compound	space group	functional	result	experiment
BiAgSr	F$\bar{4}$3m, No. 216	SevenNet-l3i5 (machine-learned potential)	volume 31.2 Å³ per atom	BiAgSr (P63/mmc): volume = 29.10 Å³/atom (diffraction)
Al$_{2}$Mg$_{2}$Se$_{5}$	P$\bar{3}$m1, No. 164	evGW0@PBEsol	calculated VBM–CBM gap 2.75 eV	-